Computed values

Q: What does HSE06@PBE give for trigonal CdHgZn2S4 (space group P3m1, No. 156) (+1% biaxial strain in the (0001) plane)?
A: The calculated min. direct gap is 1.670 eV.

Q: What does B3LYP give for monoclinic Sc2GaAlO6 (space group Cm, No. 8) (on the lattice of In2GaAlO6)?
A: The calculated min. direct gap is 4.835 eV.

Q: What does HSE06@PBE give for monoclinic In2GaAlO6 (space group Cm, No. 8) (+2.25% shear strain between [100] and [010])?
A: The calculated min. direct gap is 3.189 eV.

Task: estimate the HSEsol result for hexagonal germania (space group P6_222, No. 180) (at 6 GPa).
Answer: calculated min. direct gap 5.675 eV
In experiments on GeO2 (rutile, P42/mnm) at ambient pressure, the band gap is 4.68 eV.

Q: What does HSE06@PBE give for tetragonal YGaAl2N4 (space group P-42m, No. 111) (+1.8% shear strain between [110] and [001])?
A: The calculated min. direct gap is 3.782 eV.

Task: estimate the HSE06@PBE result for trigonal Mg2CdZn3O6 (space group P3m1, No. 156) (+2% biaxial strain in the (11-20) plane).
Answer: calculated min. direct gap 2.571 eV

Task: estimate the DFT (PBE) result for SnSc2Te4 (space group I-4m2) (at 4 GPa) (remark: doubtful: the gap is so narrow that the bands may be crossed or inverted).
Answer: calculated min. direct gap 0.275 eV

Q: What does DFT (PBEsol) give for orthorhombic Ga3As2Sb (space group Imm2, No. 44) (-0.75% biaxial strain in the (001) plane) (remark: doubtful: the gap is so narrow that the bands may be crossed or inverted)?
A: The calculated min. direct gap is 0.072 eV.

Task: estimate the WC result for spinel zinc gallate (space group Fd-3m, No. 227).
Answer: calculated min. direct gap 2.694 eV

Task: estimate the HSE06@PBE result for orthorhombic LiBiZr2Se6 (space group Pmm2, No. 25) (at 2 GPa).
Answer: calculated min. direct gap 1.811 eV

Q: What does AM05 give for tetragonal Sr2ZrSnO6 (space group P4/mmm, No. 123)?
A: The calculated min. direct gap is 3.452 eV.

Task: estimate the HSE06@PBE result for trigonal MoSeTe (space group P3m1, No. 156) (+3% shear strain between [11-20] and [0001]).
Answer: calculated min. direct gap 1.329 eV

Task: estimate the optB88-vdW result for rhombohedral Ru4Ge3Si (space group R3, No. 146) (+2% biaxial strain in the (11-20) plane, other dimensions held) (remark: doubtful: the gap is so narrow that the bands may be crossed or inverted).
Answer: calculated min. direct gap 0.175 eV

Task: estimate the PBE+D3 result for trigonal InGa3Al2P6 (space group P3m1, No. 156).
Answer: calculated min. direct gap 1.277 eV

Q: What does MS2 give for rhombohedral Au6CdZrSe6 (space group R3, No. 146) (at 2 GPa)?
A: The calculated min. direct gap is 0.629 eV.

Task: estimate the HSE06 hybrid DFT result for zincblende boron nitride (+2.4% uniaxial strain along [110]).
Answer: calculated min. direct gap 10.11 eV
As measured, BN (hexagonal (layered), P63/mmc) has a smallest direct gap of 6.42 eV (film, 300 K, photocurrent excitation spectroscopy).